First-principles data

With rVV10, we obtain for Heusler Mn2VAl [Fm-3m] a formation energy of -0.3 eV atom⁻¹.
In the lab, CdS (P63mc) shows a band gap of 2.4 eV (bulk). Calculations on hexagonal CdS (lattice parameters and atomic positions from r2SCAN+rVV10) with G0W0@PBE yield a theoretical direct gap E$_{g}$^dir of 2.22 eV.
With AM05, we obtain for kamiokite (Fe$_{2}$Mo$_{3}$O$_{8}$) (remark: in its own antiferromagnetic order) a net magnetization of 0.0 Bohr magnetons per atom.
When BaZrO3 (Pm-3m) is measured, the volume is 14.73 Å³/atom (diffraction). Calculations on cubic BaZrO$_{3}$ with r2SCAN yield a mean atomic volume of 15 Å^3/atom.
Experiment gives Mg3Bi2 (P-3m1) a formation enthalpy of -36.5 kcal/mol. Calculations on α-Mg$_{3}$Bi$_{2}$ with r2SCAN+D4 yield a formation energy of -0.3 eV atom⁻¹.
With r2SCAN+rVV10, we obtain for hexagonal niobium aluminum carbide Nb$_{4}$AlC$_{3}$ [P6$_{3}$/mmc] a compression modulus of 230 GPa.
When TmAs (Fm-3m) is measured, a = 5.711 Å (NaCl type). Calculations on NaCl-type TmAs with r2SCAN yield a cell length a of 5.716 Å.
With RPBE, we obtain for rhombohedral KBO$_{2}$ [R-3c] a theoretical direct gap E$_{g}$^dir of 4.11 eV.
Calculations on 1T-ZrSe2 [P-3m1] with r2SCAN+rVV10 (remark: the highest polar mode's) yield a zone-centre transverse optical phonon frequency of 252 cm⁻¹.
When Cs2MgGe3Se8 (P212121) is measured, the volume is 30.95 Å³/atom (293 K, diffraction). Calculations on orthorhombic Cs$_{2}$MgGe$_{3}$Se$_{8}$ [P2$_{1}$2$_{1}$2$_{1}$] with BEEF-vdW yield a mean atomic volume of 35 Å^3/atom.
In experiments on Rh2VSn (I4/mmm), a = 4.062, c = 7.291 Å (tetragonally distorted Heusler). With vdW-DF2, we obtain for tetragonal Rh$_{2}$VSn intermetallic [I4/mmm] a cell length a of 4.207 Å and a unit-cell parameter c of 7.539 Å.
With optB88-vdW, we obtain for C49 ZrSi$_{2}$ a compression modulus of 122 GPa.
When CuAlTe2 (I-42d) is measured, a = 5.976, c = 11.8 Å (chalcopyrite, 298 K). With PBEsol, we obtain for tetragonal copper aluminum telluride CuAlTe$_{2}$ [I-42d] a cell length a of 6.008 Å and a unit-cell parameter c of 11.939 Å.
Measurements on PtSn (P63/mmc) find a = 4.1, c = 5.43 Å (NiAs type, composition may deviate from nominal). With rVV10, we obtain for hexagonal PtSn a cell length a of 4.226 Å and a unit-cell parameter c of 5.583 Å.
Calculations on orthorhombic Ag$_{5}$SbS$_{4}$ [Cmc2$_{1}$] with r2SCAN yield an E$_{coh}$ of 3.04 eV atom⁻¹.
Measurements on CsHoZnTe3 (Cmcm) find a band gap of 2.12 eV (orthorhombic, approximate). Calculations on orthorhombic cesium holmium zinc telluride CsHoZnTe$_{3}$ [Cmcm] (lattice parameters and atomic positions from r2SCAN+rVV10) with HISS (remark: 4f levels left out) yield a theoretical direct gap E$_{g}$^dir of 2.37 eV.
In experiments on CsMnBr3 (P63/mmc), the ordered moment is 3.5 μB (CsNiCl3 type, for Mn, 4.5 K). With PBE+D3, we obtain for hexagonal cesium manganese bromide CsMnBr$_{3}$ [P6$_{3}$/mmc] a Mn spin moment of 4.34 Bohr magnetons.
Calculations on rhombohedral palladium chromium oxide PdCrO$_{2}$ [R-3m] with PBE+D3 yield a mean atomic volume of 11 Å^3/atom.
Calculations on K2CuGa3Se6 [C2/c] with optB88-vdW yield a cell length a of 11.126 Å, a lattice constant b of 11.147 Å, a unit-cell parameter c of 20.836 Å and a lattice angle β of 97.76 degrees.
Measurements on UO2 (Fm-3m) find a C44 of 59.7 GPa (experiment of Fritz). With PBE, we obtain for UO2 [Fm-3m] an elastic stiffness c33 of 372 GPa, an elastic stiffness c44 of 67.1 GPa and an elastic stiffness c66 of 67.1 GPa.
Measurements on BeTe (F-43m) find a bulk modulus of 66.8 GPa. With LDA, we obtain for zinc-blende BeTe a compression modulus of 64 GPa.
With vdW-DF3-opt2, we obtain for CsCl-type TmCd [Pm-3m] a formation energy of -0.3 eV atom⁻¹.
In the lab, MgWO4 (P2/c) shows a highest zone-centre phonon of 917 cm⁻¹ (Raman spectroscopy). With revPBE, we obtain for monoclinic MgWO$_{4}$ (remark: without LO-TO splitting) a highest-frequency Γ mode without LO–TO splitting of 873 cm⁻¹.
In experiments on TiAg (P4/mmm), the volume is 17.17 Å³/atom (diffraction). With PBE, we obtain for B11 TiAg [P4/nmm] a mean atomic volume of 17 Å^3/atom.
Calculations on orthorhombic cesium thulium zinc telluride CsTmZnTe$_{3}$ [Cmcm] with MS2 yield a formation energy of -1.1 eV atom⁻¹.
With rev-vdW-DF2, we obtain for monoclinic CaAlSiN$_{3}$ [Cc] a cell length a of 9.882 Å, a lattice constant b of 5.668 Å, a unit-cell parameter c of 5.053 Å and a lattice angle β of 90.15 degrees.
Experiment gives InCl (P213) a volume of 29.56 Å³/atom (diffraction). Calculations on α-InCl with vdW-DF2 yield a mean atomic volume of 35 Å^3/atom.
In experiments on YNi2B2C (I4/mmm), the C33 is 261 GPa (300 K, ultrasound), the C44 is 64.3 GPa (77 K, ultrasonic phase method) and the C66 is 142 GPa (300 K, ultrasound). Calculations on YNi2B2C [I4/mmm] with PBEsol yield an elastic stiffness c33 of 290 GPa, an elastic stiffness c44 of 64.3 GPa and an elastic stiffness c66 of 139 GPa.
As measured, CdSe (P63mc) has a refractive index of 2.45 and a size of the birefringence of 0.019 (single crystal, positive (ne > no)). Calculations on wurtzite CdSe [P6$_{3}$mc] (crystal structure from r2SCAN with D4 dispersion) with r2SCAN (remark: of the electrons alone, at long wavelengths) yield a refractive index n of 2.52 and a Δn of 0.0162.
As measured, LiBr (Fm-3m) has a volume of 20.81 Å³/atom (diffraction). With r2SCAN+D3, we obtain for NaCl-type LiBr a mean atomic volume of 20 Å^3/atom.
Experiment gives Mn3O4 (I41/amd) a bulk modulus of 137 GPa (hausmannite, powder, isothermal, pressure derivative assumed 4, static compression). Calculations on tetragonal spinel Mn$_{3}$O$_{4}$ with BEEF-vdW yield a compression modulus of 111 GPa.
With r2SCAN+D4, we obtain for CaB3O3(OH)5·4H2O [P21/c] a formation energy of -1.7 eV atom⁻¹.